Relaxed structures from a DFT study of C on Bi's site in SrBi2Ta2O9 (Cmc21)

They can include metastable forms and reference structures, such as a clean host or a free molecule. Learned potentials proposed many of the starting structures, and made any amorphous part.

A periodic cell (Bi15CO72Sr8Ta16, charge +1), relaxed in r2SCAN with forces of up to 1.06 eV/Å left:
112
Lattice="0 0 -11.1166 0 11.1055 -5.5583 12.5713 -2.7764 0" pbc="T T T"
O 10.408 8.429 -15.546
O 1.706 8.38 -15.418
O 6.185 8.595 -15.171
O 12.538 3.948 -14.145
O 8.62 4.625 -14.087
Ta 10.463 4.2 -14.013
Ta 2.042 6.977 -14.01
Sr 12.563 6.989 -14.012
O 3.924 7.289 -14.025
Bi 4.833 4.273 -13.695
Bi 7.551 6.753 -13.552
Bi 4.918 9.464 -13.45
O 10.47 2.689 -12.772
O 1.98 5.496 -12.757
O 10.415 8.228 -12.769
O 1.672 2.735 -12.624
O 10.887 5.499 -12.621
O 1.643 8.294 -12.628
O 6.298 5.326 -12.453
O 6.232 8.152 -12.333
O 6.337 2.144 -11.661
O 3.972 4.032 -11.562
O 8.725 0.812 -11.49
O 8.594 6.494 -11.36
O 12.561 1.609 -11.254
O 12.525 7.194 -11.259
O 3.91 9.297 -11.337
Sr 0.034 1.392 -11.162
Ta 10.519 1.367 -11.249
Sr 12.562 4.137 -11.211
Ta 2.16 4.155 -11.248
Ta 10.481 6.94 -11.236
Ta 2.062 9.719 -11.221
Bi 7.561 -1.3 -10.887
Bi 7.636 4.47 -10.781
Bi 4.969 7.053 -10.709
C 6.372 1.774 -10.433
O 6.432 0.574 -9.963
O 10.376 2.853 -9.996
O 2.098 5.63 -9.97
O 10.389 8.423 -9.989
O 2.107 0.053 -9.916
O 10.835 5.599 -9.858
O 10.855 0.057 -9.841
O 1.84 2.821 -9.838
O 1.657 8.372 -9.849
O 6.277 5.628 -9.609
O 6.255 8.403 -9.555
O 6.445 2.733 -9.532
O 8.593 -0.947 -8.556
O 8.596 4.569 -8.598
O 3.927 7.286 -8.566
O 12.531 -1.598 -8.532
Ta 10.454 -1.361 -8.458
O 12.519 3.899 -8.534
Sr 0.009 4.144 -8.465
Ta 10.453 4.164 -8.46
Ta 2.067 6.956 -8.457
Ta 2.174 1.411 -8.432
Sr 12.547 6.935 -8.422
O 3.96 1.741 -8.157
Bi 7.514 6.694 -7.951
Bi 4.975 9.503 -8.013
Bi 7.678 1.165 -7.763
Bi 4.963 3.841 -7.828
O 2.023 -0.09 -7.162
O 10.368 2.667 -7.214
O 2.086 5.474 -7.196
O 10.414 8.247 -7.217
O 10.845 -0.047 -7.059
O 1.631 2.743 -7.065
O 10.83 5.488 -7.069
O 1.67 8.279 -7.081
O 6.293 -0.184 -6.844
O 6.234 5.411 -6.758
O 6.244 8.15 -6.781
O 6.35 2.668 -6.645
O 12.543 1.693 -5.76
O 3.922 3.809 -5.81
O 8.589 6.563 -5.767
O 12.548 7.188 -5.751
O 3.913 9.294 -5.833
Sr 12.565 -1.399 -5.688
O 8.62 0.959 -5.732
Ta 10.496 1.389 -5.657
Ta 2.04 4.162 -5.687
Sr 12.552 4.207 -5.654
Ta 10.444 6.942 -5.681
Ta 2.095 9.74 -5.676
Bi 7.51 -1.28 -5.205
Bi 4.957 7.193 -5.24
Bi 4.993 1.577 -5.082
Bi 7.495 4.355 -5.146
O 2.145 0.074 -4.391
O 10.397 2.881 -4.423
O 2.119 5.619 -4.394
O 10.925 0.074 -4.297
O 1.661 2.835 -4.303
O 10.845 5.629 -4.294
O 6.273 0.09 -4.052
O 6.222 5.744 -4.008
O 6.197 2.982 -3.851
O 12.566 -1.667 -3.021
O 8.678 -0.865 -3.037
O 3.914 1.862 -3.023
Ta 10.53 -1.365 -2.903
Ta 2.088 1.419 -2.885
Sr 0.011 4.206 -2.86
Bi 7.59 1.041 -2.385
O 2.085 -0.061 -1.622
O 10.975 -0.076 -1.527
O 6.414 -0.393 -1.397

A periodic cell (Bi15CO72Sr8Ta16, atomic moments summing to 0.7 μB), relaxed in r2SCAN with forces of up to 0.93 eV/Å left:
112
Lattice="0 0 -11.1166 0 11.1055 -5.5583 12.5713 -2.7764 0" pbc="T T T"
O 10.402 8.44 -15.541
O 1.693 8.385 -15.413
O 6.255 8.539 -15.178
O 12.552 3.932 -14.149
O 3.929 7.38 -14.075
Ta 10.466 4.201 -14.007
O 8.621 4.616 -14.039
Ta 2.066 6.969 -14.012
Sr 0.001 9.763 -14.011
Bi 7.557 6.804 -13.589
Bi 5.015 3.927 -13.5
Bi 4.956 9.504 -13.454
O 10.467 2.692 -12.768
O 10.449 8.215 -12.767
O 1.993 5.511 -12.734
O 1.737 2.741 -12.617
O 10.919 5.485 -12.611
O 1.649 8.289 -12.627
O 6.466 2.834 -12.435
O 6.281 5.527 -12.369
O 6.264 8.215 -12.342
O 8.613 0.986 -11.422
O 3.978 4.068 -11.412
O 8.625 6.475 -11.38
O 3.92 9.347 -11.39
O 12.535 1.59 -11.269
O 12.542 7.173 -11.256
Sr 0.02 1.411 -11.183
Ta 10.457 1.38 -11.234
Ta 2.155 4.169 -11.231
Sr -0.001 6.902 -11.19
Ta 10.488 6.924 -11.236
Ta 2.066 9.71 -11.231
Bi 7.518 -1.398 -11.016
Bi 7.56 4.396 -10.974
Bi 5.021 7 -10.766
C 5.872 1.46 -10.081
O 10.402 2.87 -9.982
O 10.441 8.413 -9.994
O 2.127 0.061 -9.906
O 2.049 5.63 -9.945
O 10.803 0.07 -9.829
O 1.803 2.827 -9.828
O 10.828 5.603 -9.83
O 1.691 8.373 -9.844
O 6.236 0.34 -9.682
O 6.282 2.569 -9.651
O 6.268 5.531 -9.627
O 6.272 8.344 -9.558
O 12.532 -1.593 -8.548
O 8.601 -0.972 -8.455
O 12.529 3.922 -8.508
Sr -0.001 4.167 -8.464
O 8.595 4.547 -8.469
O 3.942 7.258 -8.536
Ta 10.456 -1.367 -8.444
Ta 2.146 1.42 -8.43
Ta 10.443 4.174 -8.444
Ta 2.088 6.964 -8.442
Sr 12.563 6.951 -8.415
O 3.934 1.76 -8.155
Bi 7.534 6.636 -8.008
Bi 5.02 9.538 -8.013
Bi 4.947 3.894 -7.869
Bi 7.769 1.134 -7.765
O 2 -0.074 -7.155
O 10.406 2.648 -7.21
O 2.068 5.481 -7.177
O 10.488 8.233 -7.215
O 1.61 2.753 -7.053
O 1.68 8.294 -7.07
O 10.871 -0.054 -7.038
O 10.852 5.489 -7.044
O 6.309 -0.106 -6.784
O 6.37 2.698 -6.78
O 6.211 5.449 -6.766
O 6.322 8.225 -6.771
O 3.933 3.811 -5.866
O 8.602 6.636 -5.818
O 3.932 9.288 -5.811
O 8.634 0.972 -5.736
Sr 0.003 1.368 -5.655
O 12.549 1.683 -5.707
Ta 2.068 4.159 -5.676
Sr 12.569 4.205 -5.652
Ta 10.46 6.948 -5.678
O 12.563 7.203 -5.723
Ta 2.118 9.738 -5.663
Ta 10.52 1.395 -5.645
Bi 5.056 1.498 -5.227
Bi 7.5 4.333 -5.206
Bi 4.995 7.139 -5.202
Bi 7.526 -1.295 -5.145
O 2.122 0.061 -4.386
O 10.397 2.888 -4.421
O 2.145 5.63 -4.395
O 10.887 0.069 -4.267
O 1.7 2.838 -4.29
O 10.836 5.634 -4.281
O 6.296 2.854 -4.076
O 6.227 0.025 -4.019
O 6.283 5.708 -4.01
O 8.632 -1.076 -3.008
O 0.018 1.148 -2.987
O 3.96 1.761 -3.048
Ta 10.486 -1.375 -2.896
Ta 2.117 1.406 -2.887
Sr 0.011 4.181 -2.829
Bi 7.542 1.247 -2.372
O 2.102 -0.063 -1.612
O 10.873 -0.076 -1.499
O 6.345 -0.222 -1.309

A periodic cell (Bi15CO72Sr8Ta16, charge +1), relaxed in r2SCAN with forces of up to 0.84 eV/Å left:
112
Lattice="0 0 -11.1166 0 11.1055 -5.5583 12.5713 -2.7764 0" pbc="T T T"
O 10.428 8.385 -15.496
O 1.713 8.359 -15.395
O 6.261 8.322 -15.163
O 3.962 7.214 -14.163
O 8.62 4.549 -14.123
Ta 10.447 4.17 -14.017
O 0.015 6.688 -14.041
Ta 2.115 6.939 -14.007
Sr 0.02 9.709 -13.99
Bi 7.499 6.776 -13.652
Bi 5.086 9.604 -13.685
O 10.482 2.682 -12.717
O 2.193 5.432 -12.729
O 10.448 8.253 -12.72
O 1.753 2.712 -12.611
O 10.844 5.488 -12.617
O 1.748 8.257 -12.598
O 6.264 5.429 -12.483
O 6.328 8.273 -12.376
O 5.779 2.754 -12.258
O 8.587 0.977 -11.296
O 0.096 4.386 -11.265
O 8.617 6.521 -11.33
O 12.519 7.148 -11.289
Sr 0.023 1.354 -11.19
Ta 10.397 1.353 -11.235
O 4.056 3.716 -11.22
Ta 2.003 4.152 -11.221
Sr 12.553 4.168 -11.221
Ta 10.527 6.941 -11.232
O 3.969 9.372 -11.187
Ta 2.141 9.685 -11.215
C 5.204 3.094 -11.136
Bi 7.459 -1.221 -10.796
Bi 7.729 4.602 -10.813
Bi 5.023 7.183 -10.791
O 10.494 2.823 -9.962
O 5.821 2.954 -10.05
O 2.161 5.607 -9.965
O 2.138 0.037 -9.901
O 10.882 0.042 -9.858
O 10.405 8.402 -9.932
O 1.783 2.796 -9.818
O 10.862 5.59 -9.849
O 1.664 8.352 -9.846
O 6.327 5.712 -9.65
O 6.298 8.452 -9.561
O 6.264 -0.1 -9.433
O 8.626 4.546 -8.652
O 3.95 7.322 -8.582
O 12.557 -1.643 -8.522
O 12.564 3.902 -8.527
Ta 10.49 4.164 -8.453
Ta 10.512 -1.382 -8.447
O 8.659 -0.948 -8.422
Ta 2.155 1.389 -8.415
Sr 12.566 1.383 -8.429
Ta 2.105 6.957 -8.448
Sr 0.014 9.718 -8.414
O 3.933 1.785 -8.13
Bi 7.57 1.068 -8.041
Bi 7.493 6.772 -7.991
Bi 4.983 9.545 -7.992
Bi 4.854 3.91 -7.867
O 10.433 2.701 -7.179
O 2.129 5.454 -7.198
O 10.414 8.262 -7.162
O 2.045 -0.106 -7.142
O 10.92 -0.044 -7.061
O 10.854 5.496 -7.069
O 1.702 8.263 -7.062
O 1.612 2.722 -7.049
O 6.273 -0.112 -6.761
O 6.313 2.703 -6.85
O 6.254 5.443 -6.801
O 6.241 8.201 -6.803
O 8.619 0.972 -5.847
O 3.919 3.781 -5.793
O 3.942 9.252 -5.78
Sr 0.003 1.348 -5.657
Ta 10.459 1.359 -5.683
O 12.561 1.673 -5.75
Ta 2.019 4.139 -5.678
O 8.613 6.514 -5.747
Ta 10.452 6.921 -5.665
Ta 2.115 9.716 -5.654
O -0.001 9.948 -5.735
Sr -0.001 6.955 -5.637
Bi 7.531 -1.261 -5.281
Bi 5.037 1.51 -5.276
Bi 7.551 4.3 -5.321
Bi 4.944 7.101 -5.291
O 2.017 0.04 -4.369
O 10.448 2.819 -4.382
O 2.084 5.593 -4.388
O 10.892 0.04 -4.299
O 1.65 2.811 -4.287
O 10.882 5.582 -4.285
O 6.302 0.093 -4.051
O 6.251 5.593 -4.08
O 6.26 2.905 -4.045
O 3.927 1.753 -3.163
O 8.657 -0.835 -2.955
O 12.535 -1.626 -2.922
Ta 10.511 -1.373 -2.881
Ta 2.129 1.394 -2.9
Sr 12.561 1.404 -2.89
Bi 4.988 4.165 -2.771
Bi 7.538 1.04 -2.461
O 2.122 -0.084 -1.609
O 10.909 -0.033 -1.483
O 6.307 -0.212 -1.292

A periodic cell (Bi15CO72Sr8Ta16, charge -1), relaxed in r2SCAN with forces of up to 0.23 eV/Å left:
112
Lattice="0 0 -11.1166 0 11.1055 -5.5583 12.5713 -2.7764 0" pbc="T T T"
O 10.398 8.428 -15.513
O 1.682 8.372 -15.39
O 6.273 8.329 -15.137
O 12.517 3.926 -14.122
O 8.614 4.58 -14.125
O 3.925 7.252 -14.092
Ta 10.458 4.181 -14.014
Ta 2.084 6.962 -14.005
Sr 0.006 9.736 -13.986
Bi 7.512 6.861 -13.689
Bi 5.055 3.971 -13.565
Bi 5.09 9.613 -13.646
O 10.415 2.67 -12.756
O 10.497 8.201 -12.751
O 1.936 5.507 -12.716
O 1.719 2.738 -12.605
O 10.866 5.457 -12.594
O 1.685 8.285 -12.608
O 6.507 2.894 -12.501
O 6.279 5.584 -12.405
O 6.308 8.284 -12.381
O 3.967 4.099 -11.462
O 8.583 0.981 -11.322
O 8.624 6.511 -11.33
O 12.53 7.139 -11.251
O 3.943 9.365 -11.268
Sr 0.016 1.409 -11.183
Ta 10.44 1.383 -11.216
O 12.51 1.572 -11.246
Ta 2.152 4.17 -11.235
Sr 0.004 6.905 -11.187
Ta 10.514 6.923 -11.218
Ta 2.118 9.698 -11.214
Bi 7.608 4.568 -10.978
Bi 7.48 -1.177 -10.84
Bi 5.028 7.1 -10.811
C 5.146 1.827 -10.457
O 10.41 2.874 -9.971
O 10.459 8.407 -9.977
O 2.137 0.042 -9.87
O 5.875 2.539 -9.919
O 2.035 5.616 -9.938
O 10.787 0.055 -9.808
O 1.827 2.819 -9.82
O 10.84 5.594 -9.816
O 1.675 8.365 -9.833
O 6.264 5.593 -9.637
O 6.285 8.375 -9.558
O 6.325 -0.113 -9.404
O 12.55 -1.612 -8.551
O 3.936 7.254 -8.566
O 12.538 3.922 -8.495
Sr 0 4.178 -8.465
O 8.596 4.564 -8.498
Ta 10.5 -1.379 -8.419
Ta 2.138 1.414 -8.407
Ta 10.436 4.179 -8.43
Ta 2.088 6.964 -8.439
Sr 0.001 9.727 -8.4
O 8.65 -1.001 -8.287
O 3.91 1.772 -8.065
Bi 7.634 1.03 -7.952
Bi 7.496 6.706 -7.99
Bi 5.04 9.566 -7.984
Bi 4.865 3.96 -7.768
O 10.435 2.657 -7.202
O 2.093 5.468 -7.176
O 10.469 8.227 -7.198
O 1.989 -0.072 -7.119
O 1.697 8.286 -7.05
O 10.942 -0.062 -7.024
O 1.585 2.749 -7.038
O 10.858 5.49 -7.034
O 6.319 2.701 -6.853
O 6.204 5.462 -6.757
O 6.263 8.215 -6.774
O 6.259 -0.079 -6.718
O 8.626 0.955 -5.819
O 3.913 3.839 -5.814
O 8.605 6.573 -5.791
Ta 10.471 1.369 -5.668
O 12.554 1.688 -5.701
Ta 2.008 4.16 -5.657
Ta 10.447 6.946 -5.662
O 12.566 7.201 -5.706
O 3.937 9.274 -5.742
Sr 0.01 1.34 -5.617
Sr 12.554 4.199 -5.639
Ta 2.125 9.734 -5.639
Bi 5.068 1.467 -5.274
Bi 7.541 -1.277 -5.164
Bi 7.545 4.294 -5.23
Bi 4.989 7.078 -5.241
O 2.078 0.052 -4.353
O 10.388 2.859 -4.421
O 2.087 5.617 -4.379
O 10.874 0.062 -4.266
O 1.689 2.824 -4.271
O 10.845 5.628 -4.271
O 6.328 2.804 -4.112
O 6.244 0.04 -4.002
O 6.28 5.617 -4.033
O 8.626 -1.092 -3.034
O 3.953 1.762 -3.037
Ta 10.471 -1.378 -2.881
O -0.001 1.154 -2.946
Ta 2.128 1.402 -2.871
Sr 12.555 1.399 -2.826
Bi 7.525 1.264 -2.398
O 2.109 -0.065 -1.581
O 10.834 -0.075 -1.481
O 6.332 -0.17 -1.294

A periodic cell (Bi15CO72Sr8Ta16, charge -1), relaxed in r2SCAN with forces of up to 0.51 eV/Å left:
112
Lattice="0 0 -11.1166 0 11.1055 -5.5583 12.5713 -2.7764 0" pbc="T T T"
O 10.41 8.438 -15.523
O 1.691 8.376 -15.398
O 6.282 8.331 -15.151
O 12.523 3.934 -14.129
O 8.62 4.578 -14.133
O 3.934 7.246 -14.104
Ta 10.466 4.186 -14.023
Ta 2.094 6.967 -14.012
Sr 0.017 9.742 -13.993
Bi 7.515 6.861 -13.708
Bi 5.1 9.62 -13.668
Bi 5.063 3.98 -13.572
O 10.428 2.671 -12.769
O 10.511 8.203 -12.761
O 1.938 5.518 -12.719
O 1.736 2.748 -12.613
O 10.866 5.46 -12.598
O 1.696 8.293 -12.617
O 6.482 2.867 -12.5
O 6.298 5.585 -12.414
O 6.318 8.289 -12.397
O 3.978 4.127 -11.466
O 8.59 0.984 -11.328
O 12.521 1.572 -11.251
O 8.637 6.527 -11.318
O 12.546 7.146 -11.267
O 3.954 9.364 -11.265
Sr 0.022 1.417 -11.191
Ta 10.444 1.388 -11.226
Ta 2.159 4.178 -11.241
Sr 0.013 6.907 -11.199
Ta 10.533 6.931 -11.227
Ta 2.131 9.703 -11.222
Bi 7.639 4.588 -10.967
Bi 7.49 -1.174 -10.866
Bi 5.035 7.114 -10.836
C 5.223 1.969 -10.621
O 10.42 2.884 -9.988
O 10.482 8.415 -9.984
O 2.153 0.046 -9.878
O 5.903 2.563 -9.907
O 2.036 5.62 -9.937
O 10.79 0.063 -9.812
O 1.843 2.823 -9.83
O 10.862 5.603 -9.825
O 1.678 8.367 -9.841
O 6.277 5.611 -9.648
O 6.292 8.382 -9.57
O 6.343 -0.12 -9.414
O 12.563 -1.603 -8.557
O 3.943 7.265 -8.573
O 12.538 3.924 -8.496
Sr 0.009 4.182 -8.473
O 8.607 4.579 -8.543
Ta 10.506 -1.373 -8.426
Ta 2.152 1.418 -8.415
Ta 10.45 4.183 -8.44
Ta 2.097 6.972 -8.447
Sr 0.01 9.736 -8.406
O 8.661 -1 -8.269
O 3.923 1.78 -8.071
Bi 7.643 1.033 -7.968
Bi 7.503 6.72 -8.004
Bi 5.046 9.566 -8.002
Bi 4.875 3.96 -7.781
O 10.423 2.659 -7.217
O 2.099 5.481 -7.177
O 10.477 8.231 -7.208
O 2.008 -0.065 -7.124
O 1.702 8.294 -7.06
O 10.957 -0.056 -7.03
O 1.596 2.758 -7.049
O 10.857 5.494 -7.04
O 6.329 2.707 -6.859
O 6.217 5.467 -6.772
O 6.267 8.216 -6.786
O 6.264 -0.075 -6.731
O 8.635 0.95 -5.823
O 3.919 3.849 -5.823
O 8.611 6.584 -5.791
O 3.945 9.272 -5.752
Ta 10.478 1.374 -5.679
O 12.556 1.699 -5.717
Ta 2.013 4.165 -5.666
Ta 10.452 6.954 -5.67
O 0.006 9.986 -5.717
Sr 0.023 1.346 -5.627
Sr 12.563 4.208 -5.646
Ta 2.134 9.738 -5.648
Bi 5.074 1.478 -5.282
Bi 4.995 7.079 -5.25
Bi 7.551 -1.266 -5.182
Bi 7.553 4.302 -5.238
O 2.087 0.053 -4.357
O 10.395 2.869 -4.435
O 2.087 5.618 -4.382
O 10.887 0.07 -4.272
O 1.693 2.829 -4.283
O 10.852 5.638 -4.276
O 6.339 2.813 -4.119
O 6.254 0.05 -4.016
O 6.288 5.622 -4.046
O 3.96 1.777 -3.058
O 8.638 -1.083 -3.048
Ta 10.481 -1.371 -2.891
O 0.015 1.162 -2.947
Ta 2.137 1.408 -2.879
Sr 12.567 1.406 -2.833
Bi 7.523 1.269 -2.419
O 2.129 -0.056 -1.586
O 10.843 -0.072 -1.486
O 6.345 -0.177 -1.314

A periodic cell (Bi35CO162Sr18Ta36, charge -1), relaxed in r2SCAN with forces of up to 0.14 eV/Å left:
252
Lattice="12.5713 8.3291 0 12.5713 -8.3291 0 0 0 -16.6749" pbc="T T T"
Bi 7.629 4.546 -16.555
Bi 17.626 -1.265 -16.366
Bi 7.494 -1.215 -16.394
Bi 20.121 1.537 -16.321
Bi 17.569 4.29 -16.346
C 5.137 1.826 -16.026
O 10.403 -2.689 -15.512
O 14.658 -2.692 -15.521
O 2.127 0.046 -15.452
O 22.978 0.076 -15.531
O 5.88 2.513 -15.47
O 14.645 2.835 -15.524
O 10.451 2.855 -15.527
O 10.828 -5.497 -15.394
O 14.43 -5.503 -15.379
O 10.839 0.05 -15.395
O 14.277 0.046 -15.41
O 10.872 5.602 -15.402
O 14.242 5.602 -15.41
O 18.863 -2.74 -15.213
O 6.303 -2.792 -15.143
O 18.878 0.051 -15.143
O 18.821 2.811 -15.13
O 6.335 -0.148 -14.955
O 16.509 4.489 -14.187
O 12.538 -7.158 -14.12
O 12.571 -1.639 -14.1
O 16.534 -1.044 -14.112
O 21.181 1.759 -14.123
O 12.57 3.923 -14.074
O 8.614 4.562 -14.076
Ta 10.47 -6.932 -14.011
Sr 12.577 -4.177 -14.03
Ta 10.511 -1.387 -14
Ta 14.686 -1.38 -14.021
Ta 2.151 1.401 -13.974
Sr 12.579 1.407 -14.01
Ta 10.449 4.179 -14.02
Ta 14.664 4.175 -14.025
Sr 12.585 6.96 -13.976
O 8.671 -0.976 -13.873
Bi 5.109 -1.518 -13.677
Bi 7.506 -4.348 -13.588
Bi 20.093 -1.634 -13.554
Bi 17.618 1.188 -13.569
O 3.921 1.748 -13.609
Bi 7.644 1.032 -13.504
Bi 17.437 -4.379 -13.316
O 14.685 -2.864 -12.754
O 10.456 2.689 -12.753
O 10.509 -2.876 -12.738
O 2.002 -0.09 -12.7
O 23.032 -0.085 -12.745
O 14.679 2.692 -12.746
O 10.857 -5.608 -12.607
O 14.165 -5.594 -12.61
O 14.266 -0.054 -12.629
O 10.953 -0.047 -12.618
O 10.874 5.492 -12.625
O 14.305 5.494 -12.614
O 6.309 -2.847 -12.369
O 6.317 2.695 -12.359
O 18.822 2.687 -12.365
O 18.781 -2.861 -12.314
O 6.264 -0.092 -12.273
O 18.873 -0.096 -12.339
O 16.492 -4.51 -11.371
O 21.178 -1.798 -11.379
O 8.649 0.951 -11.413
O 8.594 -4.525 -11.316
O 12.578 -3.895 -11.265
O 16.523 1.003 -11.332
O 12.566 1.647 -11.287
O 12.53 7.147 -11.264
Sr 12.554 -6.993 -11.212
Ta 10.429 -4.186 -11.236
Ta 14.573 -4.179 -11.227
O 3.946 -1.756 -11.195
Sr 12.572 -1.389 -11.201
Ta 10.505 1.372 -11.247
Ta 14.684 1.377 -11.241
Sr 12.563 4.168 -11.219
Ta 10.46 6.916 -11.242
Ta 14.688 6.918 -11.223
Bi 7.557 -1.276 -10.75
Bi 17.607 -1.213 -10.77
Bi 5.075 1.468 -10.829
Bi 20.084 1.564 -10.773
Bi 7.534 4.314 -10.768
Bi 17.587 4.374 -10.794
O 10.435 -2.699 -9.969
O 14.685 -2.695 -9.963
O 22.99 0.074 -9.97
O 10.423 2.848 -9.972
O 14.688 2.851 -9.965
O 2.082 0.068 -9.941
O 10.874 -5.497 -9.848
O 14.281 -5.502 -9.834
O 10.861 0.055 -9.839
O 14.265 0.053 -9.847
O 10.829 5.594 -9.839
O 14.23 5.591 -9.839
O 6.302 -2.707 -9.56
O 18.839 -2.698 -9.569
O 6.289 0.062 -9.564
O 18.872 0.087 -9.56
O 6.3 2.835 -9.6
O 18.818 2.869 -9.576
O 8.615 -1.026 -8.557
O 21.186 1.781 -8.569
O 16.508 4.554 -8.576
O 12.554 -7.188 -8.533
O 12.557 -1.638 -8.537
Ta 10.467 -1.384 -8.456
Ta 14.669 -1.373 -8.453
O 16.515 -1.008 -8.538
Ta 2.109 1.391 -8.452
Ta 23.034 1.395 -8.464
O 3.948 1.756 -8.524
O 12.551 3.91 -8.529
Ta 10.453 4.168 -8.459
Ta 14.666 4.18 -8.465
O 8.599 4.527 -8.544
Sr 12.555 -4.165 -8.419
Sr 12.565 1.397 -8.431
Sr 12.556 6.945 -8.446
Bi 17.596 -4.375 -8.026
Bi 7.519 -4.346 -7.994
Bi 5.029 -1.57 -7.974
Bi 20.098 -1.579 -7.986
Bi 7.547 1.195 -7.993
Bi 17.589 1.208 -7.986
O 10.45 -2.867 -7.188
O 14.662 -2.852 -7.181
O 2.109 -0.072 -7.165
O 23.02 -0.082 -7.193
O 10.443 2.685 -7.19
O 14.674 2.698 -7.187
O 10.864 -5.618 -7.063
O 14.248 -5.611 -7.066
O 10.863 -0.063 -7.062
O 14.25 -0.053 -7.068
O 10.855 5.491 -7.065
O 14.264 5.497 -7.065
O 6.284 -2.883 -6.785
O 18.828 -2.885 -6.794
O 6.265 -0.085 -6.791
O 18.851 -0.111 -6.792
O 6.309 2.683 -6.83
O 18.836 2.668 -6.796
O 8.617 -4.575 -5.769
O 16.51 -4.556 -5.815
O 12.562 -3.931 -5.752
O 3.941 -1.774 -5.776
O 21.189 -1.748 -5.778
O 8.608 1 -5.787
O 16.51 0.995 -5.788
O 12.572 7.183 -5.763
Sr 12.57 -6.953 -5.652
Ta 10.469 -4.185 -5.678
Ta 14.67 -4.189 -5.681
Sr 12.561 -1.404 -5.655
Ta 10.456 1.374 -5.677
Ta 14.662 1.382 -5.678
O 12.559 1.63 -5.747
Sr 12.563 4.151 -5.659
Ta 10.466 6.93 -5.681
Ta 14.66 6.926 -5.675
Bi 7.545 -1.203 -5.171
Bi 17.586 -1.216 -5.233
Bi 5.032 1.543 -5.241
Bi 20.118 1.601 -5.21
Bi 7.54 4.318 -5.245
Bi 17.579 4.354 -5.178
O 10.462 -2.714 -4.413
O 14.684 -2.711 -4.402
O 2.097 0.059 -4.375
O 23.047 0.079 -4.407
O 14.676 2.85 -4.403
O 10.44 2.859 -4.412
O 10.878 -5.504 -4.284
O 14.263 -5.508 -4.283
O 10.844 0.058 -4.285
O 14.262 0.052 -4.293
O 10.885 5.611 -4.291
O 14.255 5.599 -4.288
O 6.312 2.854 -4.109
O 6.28 -2.672 -3.989
O 18.878 -2.658 -4.049
O 6.244 0.087 -4.003
O 18.856 0.083 -4.011
O 18.844 2.878 -4.01
O 8.617 -1.095 -3.05
O 3.957 1.782 -3.053
O 12.547 -1.616 -3.016
O 16.505 -1.02 -2.976
O 21.197 1.768 -3.016
O 12.564 3.91 -2.98
O 16.511 4.516 -3.013
O 8.635 4.599 -3
O 12.578 -7.174 -2.941
Ta 10.478 -6.923 -2.894
Sr 12.572 -4.152 -2.864
Ta 10.465 -1.384 -2.905
Ta 14.655 -1.376 -2.906
Ta 2.126 1.405 -2.887
Sr 12.553 1.394 -2.882
Ta 10.47 4.188 -2.903
Ta 14.661 4.189 -2.889
Sr 12.585 6.965 -2.877
Bi 20.11 -1.456 -2.576
Bi 7.54 -4.326 -2.405
Bi 17.623 -4.346 -2.442
Bi 5.063 -1.499 -2.423
Bi 17.581 1.233 -2.414
Bi 7.534 1.289 -2.378
O 10.486 -2.857 -1.62
O 14.543 -2.819 -1.617
O 2.123 -0.066 -1.593
O 23 -0.09 -1.638
O 10.423 2.701 -1.628
O 14.652 2.711 -1.618
O 10.865 -5.612 -1.498
O 14.304 -5.586 -1.5
O 10.847 -0.059 -1.51
O 14.243 -0.042 -1.519
O 10.908 5.491 -1.508
O 14.266 5.519 -1.502
O 6.495 2.894 -1.384
O 18.868 -2.739 -1.296
O 6.356 -0.157 -1.282
O 6.293 -2.863 -1.214
O 18.884 -0.057 -1.25
O 18.841 2.69 -1.231
O 16.554 -4.239 -0.363
O 16.512 1.039 -0.26
O 8.613 -4.551 -0.242
O 3.956 -1.829 -0.165
O 21.221 -1.845 -0.248
O 8.603 0.999 -0.216
O 12.545 1.616 -0.192
O 12.551 7.215 -0.176
Sr 12.613 -6.91 -0.072
Ta 10.469 -4.175 -0.11
Ta 14.734 -4.165 -0.128
O 12.549 -3.966 -0.122
Ta 2.15 -1.385 -0.094
Sr 12.572 -1.421 -0.109
Ta 10.455 1.373 -0.122
Ta 14.66 1.369 -0.131
Sr 12.577 4.144 -0.093
Ta 10.531 6.942 -0.122
